formula	symmetry	system	measured	functional	remark	result
Hg4STe3	Cm	-	-	DFT-PBEsol	-	Debye temperature from elastic constants 136.1 K
ZrIr2Zn	P4/mmm	-	-	DFT-r2SCAN	-	average DOS within approximately ±0.2 eV of the Fermi level 0.216 states/eV per atom; mean magnitude of the group velocity on the Fermi surface 5.996 10⁵ m/s
NbCuB	P-62m	-	-	DFT-PBEsol	-	softest optical mode frequency at q = 0 (negative if unstable) 167.3 cm^-1; ab-plane electron-phonon resistivity at room temperature 201.8 μΩ·cm; phonon-induced electrical resistivity in the c direction at room temperature 44.23 μΩ·cm; dimensionless electron–phonon coupling λel-ph 0.623; mean free path of electrons at room temperature 2.277 nm
KLi2As	Pmmn	-	-	PBEsol+D3	-	formation energy from the elements -0.65 eV/atom
WPt3	I4/mmm	P = 5 GPa	-	MACE-MPA-0 (machine-learned potential)	-	cell volume per atom 15.3 Å^3/atom
CaPdBi2O6	R3	-	-	DFT-PBEsol	-	softest optical mode frequency at q = 0 (negative if unstable) 76.88 cm^-1
moganite (silica)	C2/c	under biaxial strain of +1.5% in the (100) plane	unstrained SiO2 (C2/c): volume 12.67 Å³/atom (298 K, diffraction)	TM	-	cell volume per atom 12.4 Å^3/atom
AgMn2GaTe4	I-42m	-	-	DFT-PBEsol	without LO-TO splitting	highest phonon wavenumber at q = 0 (without LO–TO splitting) 204 cm^-1
Zn2SnSe4	I-4	at 3 GPa	-	DFT-HSE06	-	calculated band gap 1.83 eV
W2CuNi	P4/mmm	-	-	TM	-	calculated band gap 0.00 eV
SrSnF6	Fm-3m	-	-	DFT-PBEsol	-	B0 51 GPa
RbNaZnS2	C2/c	-	-	r²SCAN+D3(BJ)-ATM	-	hole effective mass mh* harmonically averaged over directions 0.994 m0
GaAl2NP2	Cm	-	-	DFT-HSE06	-	electron effective mass 0.36 m0
Pb2O3	R-3	-	Pb2O3 (P21/c): formation enthalpy -491.7 kJ/mol, or -1.019 eV/atom (298 K)	SevenNet-0 (machine-learned potential)	-	formation energy from the elements -1.00 eV/atom
PbCd3S4	Cm	at the lattice parameters of PbCd3Se4	-	PET-OMAD-S (machine-learned potential)	without LO-TO splitting	highest phonon wavenumber at q = 0 (without LO–TO splitting) 263 cm^-1
BeZnTe2	P-4m2	uniaxial [110] strain of -0.8%	-	DFT-PBEsol	-	E(ε) − E(0) 0.238 meV atom⁻¹; uniaxial stress (tension positive) -0.440 GPa
Pt8Ag	I4/mmm	-	-	r²SCAN+D3(BJ)-ATM+SOC	-	cell volume per atom 15.4 Å^3/atom
Zr3TiTa4Si4	Amm2	-	-	TM	doubtful: it includes the strain energy of another functional's geometry	formation energy from the elements -0.75 eV/atom
Zr2In	I4/mmm	-	-	DFT-PBEsol	-	Debye temperature from elastic constants 262.9 K
Sn2Mg2S3Se	Pmm2	-	-	DFT-HSE06	-	softest optical mode frequency at q = 0 (negative if unstable) -87.13 cm^-1
CdMg3ZnS2Te3	Cm	under biaxial strain of -0.8% in the (001) plane	-	HISS	-	calculated band gap 2.50 eV
B7N4P3	I-4m2	-	-	evGW0@r²SCAN	-	calculated band gap 1.70 eV
CH3Cl	Cmc21	-	-	HSE06+BSE	-	binding energy of the lowest Q = 0 exciton 2.819 eV; energy of the first bright exciton 5.944 eV; refractive index at 589 nm including excitonic effects 1.686
NbW4MoC6	P-6m2	-	-	PBEsol+SOC	-	calculated band gap 0.00 eV
TaVWRu	P4mm	-	-	DFT (LDA)	-	cell volume per atom 14.6 Å^3/atom
PbMgO2	Pnma	at 8 GPa	-	DFT-PBEsol	-	softest optical mode frequency at q = 0 (negative if unstable) 48.67 cm^-1; ⟨ε∞⟩ 6.811; polarization-averaged long-wavelength refractive index 2.610
RhAl (rhodium aluminide)	P2/m	-	-	DFT-r2SCAN	-	cell volume per atom 13.8 Å^3/atom
InAlN2	Pmm2	-	Al0.5In0.5N (alloy, wurtzite, P63mc): optical gap 2.56 eV (film, sputtered on sapphire, degenerate n-type 10^20-10^21 cm-3, Burstein-Moss shifted)	DFT-HSE06	-	calculated Eg (direct) 2.025 eV
CrZnAl2	I-4m2	-	-	DFT-PBEsol	-	cell volume per atom 13.3 Å^3/atom
chalcopyrite magnesium germanium arsenide	-	-	-	DFT-PBEsol	doubtful	static dielectric constant κ 14.5
IrCu2Al	I4/mmm	-	-	r²SCAN+rVV10	-	cell volume per atom 12.7 Å^3/atom
LaHgO6I	P312	-	-	DFT-r2SCAN	-	softest optical mode frequency at q = 0 (negative if unstable) -29.64 cm^-1; ⟨ε∞⟩ 4.014; polarization-averaged long-wavelength refractive index 2.004; birefringence Δn (ne − no) -0.139